Q: What does GGA-PBEsol give for Al_Si (site 4 of 5) in triclinic Sn3Si5 (space group P1) (site fraction 1/20)?
A: The density of states within about 0.4 eV of the Fermi level is 0.147 states/eV per atom.

Task: estimate the MACE-MPA-0 (machine-learned potential) result for Mn substituting for Mo in HfMoN2 (space group P-6m2) (1 in 9).
Answer: substitution energy -0.7 eV

As measured, MgGeO3 (Pbca) has a static permittivity of 6.8 (polycrystal, microwave dielectric measurement).
Task: estimate the GGA-PBE result for ilmenite-type MgGeO3 (space group R-3).
Answer: static dielectric constant 11

Task: estimate the PET-OMat-S+D3(BJ) (machine-learned potential) result for monoclinic Ga4TeSe3 (space group Cm).
Answer: volume 26 Å³/atom

Task: estimate the GGA-PBE result for monoclinic HfZr4N5 (space group C2/m).
Answer: density of states within about 0.4 eV of the Fermi level 0.339 states/eV per atom

Task: estimate the r²SCAN result for Sc_Y in C14 YOs2 (8.33% Sc-doped).
Answer: density of states within about 0.4 eV of the Fermi level 0.869 states/eV per atom

Task: estimate the MACE-MPA-0 (machine-learned potential) result for the (010) surface of Be3ZnO4 (space group Amm2) (6.8 Å film).
Answer: surface energy 2.6 J/m2

Task: estimate the GGA-PBEsol result for a hexagonal ZrN(10-10) slab (space group P6_3/mmc) (film thickness 8.2 Å).
Answer: mean distance to the nearest neighbour 2.219 Å, distance between the film's outermost nuclei 6.859 Å and shortest distance between two atoms 2.185 Å

Q: What does r²SCAN give for hexagonal Nb2CO (space group P-62m)?
A: The density of states within about 0.4 eV of the Fermi level is 0.181 states/eV per atom.

Q: What does PET-MAD-S 1.6 (machine-learned potential) give for orthorhombic IrPdSi2 (space group Pmn2_1)?
A: The formation energy is -0.7 eV/atom.

Task: estimate the PET-MAD-S 1.6 (machine-learned potential) result for a neutral Ga vacancy in GaAlNP (space group Pmm2) (32-atom cell, from the pure elements).
Answer: formation energy 2.5 eV

Task: estimate the SevenNet-0 (machine-learned potential) result for an orthorhombic PbSnOF2(100) slab (space group Pmmn) (film thickness 15.9 Å).
Answer: surface energy 0.2 J/m2

Task: estimate the GGA-PBE result for a tetragonal Sr3Hg2(100) slab (space group P4/mbm) (film thickness 13.7 Å).
Answer: work function 2.8 eV

Q: What does GGA-PBEsol give for Heusler FeCo2Ge (space group Fm-3m)?
A: The mean Fermi velocity is 2.504 10⁵ m/s and the largest spin moment on one atom is 2.749 μB.

Q: What does PBE+U+D3(BJ) give for a trigonal Cu2InAlO4(10-10) slab (space group P-3m1) (film thickness 10.8 Å) (remark: doubtful: it includes the strain energy of another functional's geometry)?
A: The surface energy is 0.8 J/m2.

Q: What does GGA-PBE give for orthorhombic HfTeO5 (space group Pnma)?
A: The density is 4.756 g/cm³, the mean distance to the nearest neighbour is 1.858 Å, the lattice constant a is 12.49 Å, the lattice constant b is 5.870 Å, the lattice constant c is 7.356 Å and the mean distance from Te to its 4 nearest neighbours is 1.829 Å.

Task: estimate the GGA-PBE result for a neutral As vacancy in Ga3PAsSb (space group P3m1) (24-atom cell, from the pure elements).
Answer: formation energy 2.6 eV

Q: What does vdW-DF-cx give for a zinc-blende GaBi(110) slab (space group F-43m) (film thickness 4.5 Å)?
A: The computed band gap is 0.7 eV.

Task: estimate the GGA-PBEsol result for O substituting for P (next to 1 Mo, 4 Ta and 1 W) in Ta2WMoP4 (space group Amm2) (1 in 12).
Answer: substitution energy 0.0 eV

Task: estimate the GGA-PBEsol result for the (11-20) surface of NiCuSb2 (space group P-3m1) (4.0 Å film).
Answer: density of states within about 0.2 eV of the Fermi level 0.497 states/eV per atom

Q: What does GGA-PBE give for As_Ge (next to 1 Ge and 3 Sn) in trigonal SnGeSi (space group P3m1) (site fraction 1/8)?
A: The substitution energy is 0.1 eV.

Q: What does GGA-PBEsol give for tetragonal BaPbMoWO8 (space group I-4)?
A: The computed band gap is 3.4 eV.

Q: What does GGA-PBEsol give for a (111) film of Ag (about 12 Å thick, with Au for the outermost Ag)?
A: The mean distance to the nearest neighbour is 2.863 Å, the height between the outermost atoms is 9.398 Å and the distance from a replaced site to the nearest atom of the rest of the film is 2.887 Å.

Task: estimate the r²SCAN result for a nanosheet of monoclinic Mo2S3Se (space group P2/m) (2 monolayers).
Answer: hole mass (harmonic mean over directions) 1.218 m_e

Q: What does MACE-MPA-0 (machine-learned potential) give for a neutral N vacancy in wurtzite AlN (space group P63mc) (under +2.4% of biaxial strain in the (0001) plane, 48-atom cell, N-rich)?
A: The formation energy is 5.3 eV.

Q: What does PBE+D3(BJ) give for a nanosheet of monoclinic SnPt2SSe5 (space group Cm) (2 monolayers)?
A: The computed band gap is 0.7 eV.

Task: estimate the HSE06@PBE result for a tetragonal MgHg2Te3(100) slab (space group I-4m2) (film thickness 6.9 Å).
Answer: electron affinity 3.8 eV

Task: estimate the HSE result for Al substituting for Cd (site 2 of 4) in Cd4ZnS3Se2 (space group R3m) (8.33% Al) (remark: doubtful).
Answer: net spin moment of the cell 0.000 μB and largest spin moment on one atom 0.000 μB

Q: What does r²SCAN give for the (11-20) surface of MnSb (space group P63/mmc) (8.0 Å film)?
A: The net magnetic moment is 1.8 μB/atom.

Q: What does WC give for a rhombohedral Ba2P(10-11) slab (space group R-3m) (film thickness 3.9 Å) (remark: doubtful: it includes the strain energy of another functional's geometry)?
A: The surface energy is 0.4 J/m2.

Q: What does PBEsol+D3(BJ) give for a fluorite-type Al2Cu(110) slab (space group Fm-3m) (film thickness 10.1 Å)?
A: The work function is 4.5 eV.

Task: estimate the GGA-PBEsol result for an orthorhombic WMo(100) slab (space group Cmmm) (film thickness 9.4 Å).
Answer: surface energy 3.9 J/m2